{"formula": "Ba2ScTaO6", "sg": "P4/mmm", "xc": "DFT (PBEsol)", "bulk modulus [GPa]": 159}
{"formula": "tetragonal LaC2", "sg": "I4/mmm", "experiment": "bulk modulus = 76.3 GPa (tetragonal CaC2-type, 300 K, synchrotron powder XRD in diamond anvil cell)", "xc": "DFT (PBE)", "bulk modulus [GPa]": 92}
{"formula": "ordered GaP₀.₇₅Sb₀.₂₅", "sg": "Amm2", "xc": "GFN1-xTB (tight binding)", "bulk modulus [GPa]": 65}
{"formula": "MoWS₃Te", "sg": "P2₁/m", "xc": "rVV10", "bulk modulus [GPa]": 51}
{"formula": "AlYSc₂N₄", "sg": "Cm", "xc": "PET-OMat-S (machine-learned potential)", "bulk modulus [GPa]": 167}
{"formula": "In₂CS", "sg": "R3m", "xc": "PET-MAD-S 1.6 (machine-learned potential)", "bulk modulus [GPa]": 73}
{"formula": "Ba2CaSi6", "sg": "P-3m1", "xc": "PET-OMat-S (machine-learned potential)", "bulk modulus [GPa]": 53}
{"formula": "Sn2Te3S", "sg": "R-3m", "xc": "MACE-MPA-0 (machine-learned potential)", "bulk modulus [GPa]": 24}
{"formula": "NbTaHfC₃", "sg": "P3̄m1", "case": "P-3m1 order with 33% unlike pairs", "xc": "PET-OMat-S (machine-learned potential)", "bulk modulus [GPa]": 273}
{"formula": "NbCrSe₄", "sg": "P6̄m2", "xc": "rVV10", "remark": "doubtful", "bulk modulus [GPa]": 47}
{"formula": "ordered Ta₅Ge₁.₅Si₁.₅", "sg": "Fmm2", "xc": "PET-OMat-S (machine-learned potential)", "bulk modulus [GPa]": 202}
{"formula": "NbZrCN", "sg": "P4/mmm", "xc": "MACE-MPA-0 (machine-learned potential)", "bulk modulus [GPa]": 289}
{"formula": "ZnSc₂GeO₆", "sg": "P6̄m2", "xc": "MACE-MPA-0 (machine-learned potential)", "bulk modulus [GPa]": 134}
{"formula": "Be3HgO4", "sg": "I-42m", "xc": "r²SCAN+rVV10", "bulk modulus [GPa]": 183}
{"formula": "ZrHfCN", "sg": "P3m1", "xc": "PET-OMat-S (machine-learned potential)", "bulk modulus [GPa]": 229}
{"formula": "LiMgAuSn", "sg": "F-43m", "xc": "MACE-MPA-0 (machine-learned potential)", "bulk modulus [GPa]": 61}
{"formula": "AlZn₂Hf", "sg": "P4/mmm", "case": "on the lattice of HfZn2Ga", "xc": "PET-OMat-S (machine-learned potential)", "bulk modulus [GPa]": 104}
{"formula": "AuAg9InBi", "sg": "Pm", "xc": "MACE-MPA-0 (machine-learned potential)", "bulk modulus [GPa]": 70}
{"formula": "NiZn", "sg": "P4/mmm", "case": "on the lattice of PdZn", "xc": "PET-OMat-S (machine-learned potential)", "bulk modulus [GPa]": 46}
{"formula": "zincblende gallium phosphide", "experiment": "bulk modulus = 88.7 GPa (zincblende)", "xc": "DFT (r2SCAN)", "bulk modulus [GPa]": 90}
{"formula": "silicon carbide", "sg": "R3̄m", "experiment": "SiC (zinc-blende (B3, 3C), F-43m): bulk modulus = 221 GPa (powder, 300 K, in situ synchrotron XRD)", "xc": "GFN1-xTB (tight binding)", "bulk modulus [GPa]": 197}
{"formula": "Pb₂Mo", "sg": "P6₂22", "xc": "DFT (LDA)", "bulk modulus [GPa]": 113}
{"formula": "YAl3O6", "sg": "C2/m", "xc": "MACE-MPA-0 (machine-learned potential)", "bulk modulus [GPa]": 138}
{"formula": "Ni₉PtCo₂", "sg": "P4/mmm", "xc": "MACE-MPA-0 (machine-learned potential)", "bulk modulus [GPa]": 222}
{"formula": "NbOS", "sg": "Cmmm", "xc": "SevenNet-0 (machine-learned potential)", "bulk modulus [GPa]": 166}
{"formula": "AlIn₂Sb₃", "sg": "P3m1", "xc": "vdW-DF2", "bulk modulus [GPa]": 30}
{"formula": "cubic barium titanate", "sg": "Pm3̄m", "case": "started as Pmmm", "experiment": "bulk modulus = 200 GPa (cubic perovskite)", "xc": "MACE-MPA-0 (machine-learned potential)", "bulk modulus [GPa]": 172}
{"formula": "WPdSi", "sg": "Cm", "xc": "PET-OMAD-S (machine-learned potential)", "bulk modulus [GPa]": 225}
{"formula": "InTe", "sg": "P63/mmc", "experiment": "InTe (I4/mcm): bulk modulus = 28.7 GPa (high-pressure diffraction)", "xc": "MACE-MPA-0+D3(BJ) (machine-learned potential)", "bulk modulus [GPa]": 23}
{"formula": "InCu₂AlO₄", "sg": "P2/m", "xc": "DFT (PBE)", "bulk modulus [GPa]": 141}
{"formula": "Sc3In2N5", "sg": "I4/mmm", "xc": "DFT (PBEsol)", "bulk modulus [GPa]": 198}
{"formula": "ordered Hg₀.₅Zn₀.₅S", "sg": "R3m", "case": "on the lattice of CdZnS2", "xc": "DFT (PBE)", "bulk modulus [GPa]": 62}